With r2SCAN meta-GGA, we obtain for PuRhH5 (Immm) a heat of formation of -0.4 eV atom⁻¹. Calculations on α-GaO(OH) (Pnma) with HSE06 hybrid DFT yield a calculated direct band gap of 5.48 eV and a calculated band gap in the presence of spin-orbit coupling of 5.46 eV. Experimentally, GaO(OH) (Pnma) has a band gap of 4.9 eV (nanostructure, UV-vis absorption). Experimentally, GaO(OH) (α, orthorhombic, Pnma) has an optical gap of 5.27 eV (direct allowed, sol-gel film on quartz annealed at 300 C, UV-VIS absorption). With r2SCAN with spin–orbit coupling, we obtain for orthorhombic AgTaO3 a valence-band spin splitting of 0.00 meV, a coefficient α of the SOC-induced valence-band spin splitting of 0.00 eV Å, a spin splitting ΔCB of 0.00 meV and a CB spin-splitting coefficient α of 0.00 eV Å. Calculations on KPaVO4 (Imma) with r2SCAN+U yield an electron occupation of the 3p subshell per potassium atom of 5.9, an occupied K 3p band centre relative to the VBM of -13.37 eV, an electron occupation of the 6d subshell per protactinium atom of 1.6, an occupied Pa 6d band centre relative to the VBM of -5.15 eV, an electron occupation of the 5f subshell per protactinium atom of 1.6 and an occupied Pa 5f band centre relative to the VBM of -3.62 eV.